At the r2SCAN+D3(BJ) level, a sheet of MoSSe in Pnma, No. 62 (1 layer thick) shows a computed energy band gap of 1.68 eV. Experiment gives MoSSe (P3m1) a band gap of 1.96 eV (film, 1 layer, 13 K, scanning tunnelling spectroscopy).
At the HSE06@PBE level, SnGeSe₂ in Pmc2₁, No. 26 shows a computed energy band gap of 1.08 eV.